Simulation summary

Al4 C5 Hf2 (space group C2/m, monoclinic), molybdenum incorporated on the hafnium sublattice, 1/6 substitution by DFT-PBE => cell length a 5.740 Å, unit-cell edge length b 3.314 Å, c 13.76 Å, average distance from the dopant site to its 6 nearest neighbors 2.311 Å, per-atom volume change ΔV/V0 -1.226 %
CaCu5-type LaCu₅, gold incorporated on the copper sublattice (8-fold site), 3.33% Au doping by DFT-PBEsol => cell length a 5.107 Å, c 4.067 Å, average distance from the dopant site to its 8 nearest neighbors 2.617 Å, per-atom volume change ΔV/V0 1.057 %
Sb2 Se2 Te1 (space group R3m, rhombohedral), chlorine incorporated on the tellurium sublattice, doped at 1 in 7, biaxially strained by +2% in the (0001) plane by PBE+D3(BJ) => cell length a 4.189 Å, c 27.92 Å, average distance from the dopant site to its 3 nearest neighbors 2.938 Å, per-atom volume change ΔV/V0 -0.331 %
Al3 Ni2 (space group R3̄m, rhombohedral), palladium incorporated on the nickel sublattice, 25% Pd doping by DFT-PBE => cell length a 2.824 Å, average distance from the dopant site to its 12 nearest neighbors 2.727 Å, per-atom volume change ΔV/V0 3.736 %
Si4 Ta1 Ti1 (space group C2/m, monoclinic) by DFT-r2SCAN => cell length a 13.80 Å, unit-cell edge length b 3.528 Å, c 7.166 Å, mass per unit volume 6.494 g/cc, mean nearest-neighbour distance 2.492 Å, cell angle beta (conventional cell) 90.07 deg
Au4 Pd1 (space group C2/m, monoclinic) by DFT-PBEsol => cell length a 9.431 Å, unit-cell edge length b 2.906 Å, c 6.954 Å, mass per unit volume 18.05 g/cc, mean nearest-neighbour distance 2.820 Å, cell angle beta (conventional cell) 120.3 deg
Hf1 O5 W1 (space group Pmm2, orthorhombic), nitrogen incorporated on the oxygen sublattice (site 6 of 6), 5% N doping by DFT-PBEsol => cell length a 3.839 Å, unit-cell edge length b 13.29 Å, c 3.889 Å, average distance from the dopant site to its 2 nearest neighbors 2.007 Å, per-atom volume change ΔV/V0 1.030 %
B1 C2 Sc2 (space group I4/mmm, tetragonal) by DFT-PBE => cell length a 3.330 Å, c 10.67 Å, mass per unit volume 3.500 g/cc, mean nearest-neighbour distance 1.782 Å, shortest nearest-neighbor distance 1.484 Å [measured: a = 3.326, c = 10.674 Å (diffraction)]
ordered AlP₀.₅As₀.₅ (space group Cm, monoclinic) by DFT-PBE => cell length a 13.18 Å, unit-cell edge length b 3.976 Å, c 6.885 Å, mass per unit volume 2.989 g/cc, mean nearest-neighbour distance 2.411 Å, cell angle beta (conventional cell) 100.0 deg
In3 O6 Sc1 (space group R3, rhombohedral) by DFT (LDA) => cell length a 5.417 Å, c 14.36 Å, mass per unit volume 6.627 g/cc, mean nearest-neighbour distance 2.086 Å, mean separation ⟨d⟩ between indium and its 6 closest neighbors 2.177 Å
ordered Sn₀.₅Ge₀.₂₅Si₀.₂₅ (space group P3m1, trigonal), aluminum incorporated on the germanium sublattice (site 2 of 2), 1/8 substitution by DFT-PBEsol => cell length a 4.254 Å, c 14.11 Å, average distance from the dopant site to its 4 nearest neighbors 2.585 Å, per-atom volume change ΔV/V0 -0.024 %
21R-SiC (space group R3m), B substituting for Si (site 3 of 7), 4.76% B by DFT-PBEsol => cell length a 3.063 Å, c 52.55 Å, average distance from the dopant site to its 4 nearest neighbors 1.742 Å, per-atom volume change ΔV/V0 -1.585 %
F6 K1 Na1 V1 (space group F4̄3m, cubic), tantalum incorporated on the vanadium sublattice, 1/4 substitution by DFT-PBEsol => cell length a 8.303 Å, average distance from the dopant site to its 6 nearest neighbors 1.905 Å, per-atom volume change ΔV/V0 3.378 %
ordered Ge₀.₂₅Si₀.₇₅O₂ (space group C2, monoclinic), aluminum incorporated on the silicon sublattice (site 2 of 2), 1/6 substitution by DFT-PBEsol => cell length a 7.251 Å, unit-cell edge length b 7.244 Å, c 7.057 Å, average distance from the dopant site to its 4 nearest neighbors 1.737 Å, per-atom volume change ΔV/V0 4.611 %
Ga4Se3S (space group Pm), I substituting for Se (site 3 of 3), 1 in 12 by r²SCAN+D3(BJ) => cell length a 6.476 Å, unit-cell edge length b 3.734 Å, c 8.246 Å, average distance from the dopant site to its 3 nearest neighbors 2.771 Å, per-atom volume change ΔV/V0 1.289 %
yttrium hexaboride (YB₆) (space group Pm3̄m, cubic), zirconium incorporated on the yttrium sublattice, 1/4 substitution by DFT-r2SCAN => cell length a 4.092 Å, average distance from the dopant site to its 24 nearest neighbors 3.064 Å, per-atom volume change ΔV/V0 0.121 %
cubic vanadium carbide, titanium incorporated on the vanadium sublattice, 25% Ti doping by DFT (LDA) => cell length a 4.129 Å, average distance from the dopant site to its 6 nearest neighbors 2.064 Å, per-atom volume change ΔV/V0 3.021 %
α-cristobalite germanium dioxide by DFT-PBEsol => cell length a 4.954 Å, c 7.210 Å, mass per unit volume 3.927 g/cc, mean nearest-neighbour distance 1.770 Å, shortest nearest-neighbor distance 1.770 Å [measured: a = 4.99, c = 7.06 Å (α-cristobalite type); GeO2 (phase not stated): density 4.28 g/cm³]
Co2 Ni1 Si6 (space group P3̄m1, trigonal), germanium incorporated on the silicon sublattice (next to 4 Co), 1/24 substitution by DFT-r2SCAN => cell length a 3.766 Å, c 9.282 Å, average distance from the dopant site to its 4 nearest neighbors 2.348 Å, per-atom volume change ΔV/V0 0.624 %
Al2 In1 N3 (space group P3m1, trigonal) by DFT-PBE => cell length a 3.254 Å, c 8.083 Å, mass per unit volume 4.721 g/cc, mean nearest-neighbour distance 1.935 Å, shortest nearest-neighbor distance 1.870 Å
Al4 Ni1 Ru3 (space group Im3̄m, cubic), cobalt incorporated on the nickel sublattice, 1/4 substitution by DFT-PBEsol => cell length a 5.899 Å, average distance from the dopant site to its 8 nearest neighbors 2.529 Å, per-atom volume change ΔV/V0 -0.117 %
Al2 Ga1 P3 (space group Cm, monoclinic) by DFT-PBE => cell length a 20.18 Å, unit-cell edge length b 3.889 Å, c 6.388 Å, cell angle beta (conventional cell) 90.01 deg
γ-indium monoselenide (space group R3m, rhombohedral) by PBE+D3(BJ) => cell length a 4.038 Å, c 24.92 Å, mass per unit volume 5.487 g/cc, mean nearest-neighbour distance 2.662 Å, average interlayer spacing 8.306 Å [measured: a = 4.015 Å (rhombohedral), density 5.59 g/cm³ (rhombohedral)]
Ga1 In1 O3 (space group R3̄, rhombohedral), lead incorporated on the gallium sublattice, 12.5% Pb doping by DFT-PBEsol => cell length a 5.314 Å, c 14.19 Å, average distance from the dopant site to its 6 nearest neighbors 2.243 Å, per-atom volume change ΔV/V0 3.306 %